First-principles data

PBEsol+DMFT gives CoPdFe2Mn2 (space group P2/m, No. 10) a largest persistent d-electron local moment in the paramagnet of 3.472 Bohr magnetons and a maximum equal-time d-shell moment of 3.652 Bohr magnetons.
LDA gives CdHg3Te3Se (space group Cm) a maximum phonon frequency at Γ (simulation cell) of 181.2 1/cm and a ΔH_mix relative to CdHg3Se4 (I-42m) and CdHg3Te4 (I-42m) of 5.513 meV atom⁻¹.
PBEsol predicts that Al6Os3Ti2Hf (space group Imm2, No. 44) has a VRH shear modulus G of 49.44 GPa, an isotropic Young's modulus in the Voigt–Reuss–Hill (VRH) scheme of 136.1 GPa, a Poisson's ratio (Hill) of 0.376, a longitudinal wave speed cL in a polycrystal of 5.120 km/s and an aggregate shear-wave velocity VS of 2.283 km/s.
HSE12s gives Cs2TeO4 (space group I-42m, No. 121) a computed minimum direct energy gap of 5.234 eV.
PBEsol+DMFT gives Al3AgFe2 (space group P4/mmm, No. 123) a largest persistent d-electron local moment in the paramagnet of 0.427 Bohr magnetons, a maximum equal-time d-shell moment of 1.669 Bohr magnetons and a QP mass enhancement of 1.538.
PBEsol gives NbO (space group Pm-3m, No. 221) (ε_[111] = -1%, uniaxial) an electron-phonon resistivity at 300 K of 14.5 μΩ cm. Measurements on unstrained NbO (Pm-3m) find a resistivity of 21 μΩ cm (295 K).
HSE06 predicts that MnHf3O (space group Pm-3m, No. 221) has a density of states N(E) averaged over approximately EF ± 0.2 eV of 0.444 states/eV per atom, a spin polarization near EF of -27.06 %, a VRH shear modulus G of 85.14 GPa, an isotropic Young's modulus in the Voigt–Reuss–Hill (VRH) scheme of 213.6 GPa, an elastic constant C11 of 260.2 GPa and an elastic constant C12 of 87.40 GPa.
PBEsol predicts that CdMgGe2P4 (space group I-4, No. 82) has an ε(0) of 13.3.
PBEsol predicts that Ni2CuGa3 (space group P-3m1) (on the lattice of Ni2CuAl3) has a density of states N(E) averaged over approximately EF ± 0.2 eV of 0.294 states/eV per atom.
r2SCAN gives Ti2Y2GeSi (space group P4mm, No. 99) a c-axis resistivity scaling figure of merit (ρ0λ) of 31.47 10⁻¹⁶ Ω m².
PBEsol gives PuCs2Br3Cl3 (space group P1, No. 1) a longitudinal wave speed cL in a polycrystal of 1.991 km/s, an aggregate shear-wave velocity VS of 1.030 km/s and a Debye temperature from elastic wave velocities of 106.0 K.
HSE06 predicts that Cd5MgS2Te4 (space group P3m1, No. 156) (pressurized to 6 GPa) has a cell length a of 4.302 angstrom, a unit cell dimension c of 21.17 angstrom, a mass per unit volume of 5.681 g/cm^3, a mean nearest-neighbour distance of 2.582 angstrom, a shortest Cd–neighbor distance in the first coordination shell of 2.470 angstrom and a maximum first-shell bond length around cadmium of 2.751 angstrom.